Simulation summary

We ran HSE06 on Bi<sub>4</sub>O<sub>7</sub> [#2] and found that its calculated smallest direct gap is 2.522 eV. Experiment gives Bi4O7 (P-1) a band gap of 1.82 eV (powder, UV-vis diffuse reflectance).
When Cs<sub>2</sub>SnCl<sub>4</sub>Br<sub>2</sub> [#139] is calculated with PBEsol, the volume is 32.3 Å³/atom.
When BeCdHgTe<sub>3</sub> [#8] is calculated with LDA (remark: doubtful: it includes the strain energy of another functional's geometry), the formation energy is -0.25 eV/atom.
We ran r2SCAN on SrZrN<sub>2</sub> [#129] (remark: without LO-TO splitting) and found that its highest zone-center phonon is 741 cm-1.
When In<sub>5</sub>AlP<sub>4</sub>As<sub>2</sub> [#156] ((0001)-plane biaxial strain: +1.6%) is calculated with HSE06, the strain normal to the (0001) plane is -0.797 %.
When Al2NP [Pmn21] (at 3 GPa) is calculated with B3LYP, the calculated band gap is 1.66 eV.
We ran r2SCAN on SrCaCuGa [#38] (lattice parameters set to SrCaPdGa values) and found that its mean distance to the nearest neighbour is 2.791 Å and its mean distance from the Cu site to its 2 nearest neighbours is 2.455 Å.
When Pd<sub>10</sub>ZnIn [#12] is calculated with r2SCAN, the volume is 15.1 Å³/atom.